Formula	Space group	System	measured	Functional	Result
tetragonal cobalt palladium phosphide (CoPdP)	P4/nmm, no. 129	-	-	DFT (PBEsol)	volume 12 Å³/atom
tetragonal Nb-Rh-Co compound Nb2RhCo2	P4/mbm, no. 127	silver substituting for rhodium, 1 in 6	-	DFT (r2SCAN)	density of states within about 0.4 eV of the Fermi level 0.707 states/eV per atom
CoNiCu2	R-3m	(11-20) surface, 7.4 Å film	-	hybrid DFT (HSE06)	theoretical band gap 0.0 eV
Zr2NbTe6	C2/m	sheet, 1 layer	-	HISS	work function 4.9 eV
tetragonal silver cadmium gallium selenide (AgCd2GaSe4)	I-42m, no. 121	antimony substituting for selenium, 1 in 16	undoped AgCd2GaSe4 (Pmn21): band gap 1.7 eV (293 K, optical absorption edge)	CAM-B3LYP	theoretical widest gap near the Fermi level 2.922 eV; theoretical gap between filled and empty levels 2.922 eV; net spin moment of the cell 1 μB; largest spin moment on one atom 0.292 μB
rhombohedral magnesium platinum silicide (Mg2Pt3Si)	R-3m, no. 166	-	-	DFT (r2SCAN)	lattice constant a 5.434 Å; lattice constant c 11.28 Å
monoclinic iridium pernitride (IrN2)	P21/c, no. 14	niobium substituting for iridium, 6.25% Nb	-	hybrid DFT (HSE06)	lattice constant a 4.819 Å; lattice constant b 4.886 Å; lattice constant c 4.851 Å; mean distance from the doped site to its 6 nearest neighbours 2.118 Å; change in volume per atom 0.908 %
tetragonal BaPdSiGe2	I4mm, no. 107	-	-	HSEsol	density of states within about 0.4 eV of the Fermi level 0.297 states/eV per atom